Computed values

Ba$_5$In$_4$Te$_4$S$_7$ (space group Imm2), on the r2SCAN+rVV10 structure | G₀W₀@PBE | calculated E$_g$^dir 2.24 eV; vs experiment: band gap 2.13 eV (optical absorption edge)
Ba$_3$GeS$_5$ (space group Pnma) | r²SCAN+rVV10 | energy required to separate the solid into free neutral atoms 4.81 eV/atom
K2SO4 (space group Pnma) | PBE+D3 | V/N 16 Å³ per atom; vs experiment: volume 15.17 Å³/atom (50 K, diffraction)
L12 PtCu$_3$ | vdW-DF3-opt2 | unit cell dimension a 3.702 Å; vs experiment: a = 3.682 Å (ordered Cu3Au type)
9R-BaRuO$_3$ | SCAN (remark: the same as without the splitting, since it is a metal in SCAN) | highest phonon frequency as q → 0 including the nonanalytic term 641 cm⁻¹
Ca3Fe2Si3O12 (space group Ia-3d) | optB88-vdW | formation energy from the elements -2.8 eV/atom; vs experiment: formation enthalpy -5778.1 kJ/mol (andradite, 298.15 K)
B2 ScCu | r²SCAN+rVV10 | V/N 17 Å³ per atom; vs experiment: volume 17.26 Å³/atom (diffraction)
BiSbTeSe$_2$ (space group R3m) | PBE+D3 | V/N 29 Å³ per atom
stannite-type Cu$_2$ZnGeSe$_4$ | r²SCAN+D3 | V/N 21 Å³ per atom; vs experiment: volume 21.73 Å³/atom (diffraction)
Ba$_3$InS$_4$Cl (space group I4/mcm), on the r2SCAN+rVV10 structure | LC-ωPBE | calculated electronic band gap 8.9 eV
alpha-CsCl (space group Pm$\bar{3}$m) | BLYP | speed of sound for longitudinal waves 2.35 km s⁻¹ | shear sound velocity 1.23 km s⁻¹ | Debye temperature θ$_D$ 112 K; vs experiment: longitudinal speed of sound 2.839 km/s (CsCl structure, polycrystal, derived from elastic constants and density, VRH average), transverse speed of sound 1.586 km/s (CsCl type, 298 K, Hill average from single-crystal constants, ultrasonic pulse), Debye temperature 180 K (calorimetric, approximate high-temperature limit)
Tl$_2$Te (space group C2/c) | r²SCAN+D3 | unit cell dimension a 15.839 Å | lattice parameter b 9.030 Å | c-axis lattice parameter 31.441 Å | unit-cell angle β 100.45 deg